{"compound": "tetragonal WCd8Ge7P16", "space_group": "I-4", "method": "r2SCANh", "magnetic moment [μB per atom]": 0.06}
{"compound": "monoclinic LiGeTaO5", "space_group": "P21/c", "experiment": "volume 12.50 Å³/atom (173 K, diffraction)", "method": "r2SCAN", "volume [Å³ per atom]": 12.6}
{"compound": "LaGaO3", "space_group": "Pm-3m", "experiment": "LaGaO3 (orthorhombic perovskite, Pnma): band gap 4.4 eV", "method": "HSE06", "calculated least direct gap [eV]": 4.99}
{"compound": "orthorhombic Y3Ge4", "space_group": "Cmcm", "method": "r2SCAN", "elongation of the equilibrium shape": 1.04, "flatness of the equilibrium shape": 1.05, "share of the equilibrium shape on its main form of face [%]": 23, "mean surface energy of the equilibrium shape [J/m²]": 1.027, "formation energy of a 5 nm particle [eV per atom]": -0.689, "sphericity of the equilibrium shape": 0.95}
{"compound": "tetragonal SmCu2Si2", "space_group": "I4/mmm", "method": "r2SCAN", "volume [Å³ per atom]": 16.0}
{"compound": "monoclinic Ni2Mn3O8", "space_group": "C2/m", "system": "neutral vacant nickel site (Va_Ni), under nickel-rich conditions", "method": "r2SCAN+U", "formation energy [eV]": 5.03}
{"compound": "tetragonal silver indium selenide", "system": "nonmagnetic calculation", "experiment": "AgInSe2 (I-42d): formation enthalpy -241.8 kJ/mol", "method": "r2SCAN+rVV10", "formation energy [eV per atom]": -0.50}
{"compound": "orthorhombic strontium stannate", "space_group": "Pnma", "method": "r2SCAN+rVV10", "bulk modulus [GPa]": 167}
{"compound": "Ba3Lu2O6", "space_group": "I4/mmm", "method": "r2SCAN+rVV10", "formation energy [eV per atom]": -3.34}
{"compound": "cubic ordered Ga0.75Al0.25P", "space_group": "P-43m", "system": "(1 0 0) slab", "method": "r2SCAN", "surface energy [J/m²]": 1.24}
{"compound": "triclinic Zn7Be8IrS16", "space_group": "P1", "method": "r2SCAN", "formation energy [eV per atom]": -0.94}
{"compound": "monoclinic Cu2MgSiTe3S", "space_group": "Cm", "method": "r2SCAN+rVV10", "magnetic moment [μB per atom]": 0.00}
{"compound": "AuCd-type NbPt", "method": "PBEsol", "volume [Å³ per atom]": 15.9}
{"compound": "rhombohedral RbBiTe2", "space_group": "R-3m", "method": "r2SCANh", "calculated least direct gap [eV]": 2.00, "calculated band gap with spin-orbit coupling [eV]": 0.99, "density [g/cm³]": 5.86, "energy above competing phases [meV/atom]": -28}
{"compound": "monoclinic Nb15C8As", "space_group": "Cm", "system": "dilute As impurity", "method": "r2SCAN", "remark": "with the As on C", "heat of solution of the dopant [eV]": 1.33, "heat of solution of the dopant at saturation [eV]": 3.25, "change of volume by one atom of the dopant [Å³]": 12.3, "binding energy of the dopant with a vacancy [eV]": 0.31}
{"compound": "orthorhombic Ca3Ga2Si2", "space_group": "Immm", "method": "r2SCAN", "density [g/cm³]": 3.18, "energy above competing phases [meV/atom]": -2, "cohesive energy [eV/atom]": 3.64, "states at Fermi level [per eV per atom]": 0.24}
{"compound": "α-calcium digermanide", "system": "(20-21) slab", "method": "r2SCAN", "surface energy [J/m²]": 0.86}
{"compound": "wurtz-kesterite Li2ZnSnS4", "system": "neutral vacant sulfur site (Va_S), under sulfur-rich conditions", "method": "r2SCAN", "formation energy [eV]": 2.05}
{"compound": "triclinic Mg2Zr5O12", "space_group": "P-1", "method": "r2SCAN", "magnetic moment [μB per atom]": 0.00}
{"compound": "rhombohedral KPt2S3", "space_group": "R-3m", "experiment": "volume 22.63 Å³/atom (diffraction)", "method": "r2SCAN+rVV10", "volume [Å³ per atom]": 22.5}
{"compound": "monoclinic Zr5N2", "space_group": "C2/c", "system": "(1 1 -1) slab", "method": "r2SCAN+rVV10", "surface energy [J/m²]": 2.25}
{"compound": "tetragonal rutile tin dioxide", "experiment": "volume 11.91 Å³/atom (diffraction)", "method": "HSE06", "volume [Å³ per atom]": 12.0}
{"compound": "hexagonal BaPdZn", "space_group": "P63/mmc", "method": "r2SCAN", "formation energy [eV per atom]": -0.55}
{"compound": "trigonal ordered Mg0.5Cd0.5Te", "space_group": "P3m1", "method": "HSE06", "calculated band gap [eV]": 2.22}